PdF3 (R-3c): calculated and measured properties

Lattice constant c. Calculations give 14.1 Å with DFT-PBEsol and 14.15 Å with DFT-r2SCAN. Experiment gives 14.22 Å (DO12).

Volume. Calculations give 13.76 Å³/atom with PET-OMat-S (machine-learned potential), 13.34 Å³/atom with DFT-PBEsol, 14.06 Å³/atom with BLYP, 14.6 Å³/atom with MACE-MPA-0 (machine-learned potential), 14.82 Å³/atom with rMS-RPBEl, 12.76 Å³/atom with optB88-vdW and 13.06 Å³/atom with DFT-r2SCAN. Measurements give 12.78 Å³/atom (diffraction).

Lattice constant a. Calculations give 5.12 Å with DFT-PBEsol and 5.044 Å with DFT-r2SCAN. Measurements give 5.009 Å (diffraction) and 5.009 Å (PdF3 type).